Computed values

- O3TiZn in Imma: rigid-ion Morse (force field) lowest zone-center optical phonon frequency (negative if imaginary) -65.31 cm^-1
- AlCCrTi in P3m1, uniaxially strained by +3% along [0001]: r2SCAN near-Fermi-level density of states (DOS, window half-width ≈ 0.4 eV) 0.611 states/eV per atom
- Ge4S3Te in R-3m: r2SCAN cell volume per atom 21.3 Å³ per atom
- rock-salt MgS in Fm-3m: PBE cell volume per atom 17.8 Å³ per atom; vs measured: volume = 17.61 Å³/atom (diffraction)
- HfSi2Zr in Pmc21, under biaxial strain of +0.8% in the (010) plane: PBE longest Hf bond length in the first coordination shell 2.921 Å, strain perpendicular to the (010) plane -0.415 %
- LuAlO3 in P63/mmc: PBEsol mass per unit volume 7.373 g/cc, average nearest-neighbor distance ⟨dNN⟩ 1.926 Å, unit-cell edge length a 3.366 Å, cell parameter along the c axis 11.47 Å, mean bond length between the Lu site and its 6 nearest neighbours 2.205 Å; vs measured: a = 3.614, c = 10.5 Å; LuAlO3 (perovskite, Pnma): density = 8.34 g/cm³ (single crystal)
- Cd3MgO4 in P-43m: MACE-MPA-0 (machine-learned potential) formation energy per atom -1.54 eV/atom
- Co4Fe3Mn5 in Pmmm: MACE-MPA-0 (machine-learned potential) (remark: without LO-TO splitting) highest Γ-point phonon frequency 204 cm^-1
- AgSe3 in Im-3m: PBEsol computed electronic band gap 0.00 eV
- TiAl in P-6m2, -3% biaxial strain in the (0001) plane: EAM (force field) lowest zone-center optical phonon frequency (negative if imaginary) 106.6 cm^-1
- BaO6SrTiZr in Pmm2: TPSS CBM effective mass 0.65 m0
- Ge2HfO8Zr in I-4, under biaxial strain of +1% in the (100) plane: HSE06@PBE computed electronic band gap 5.77 eV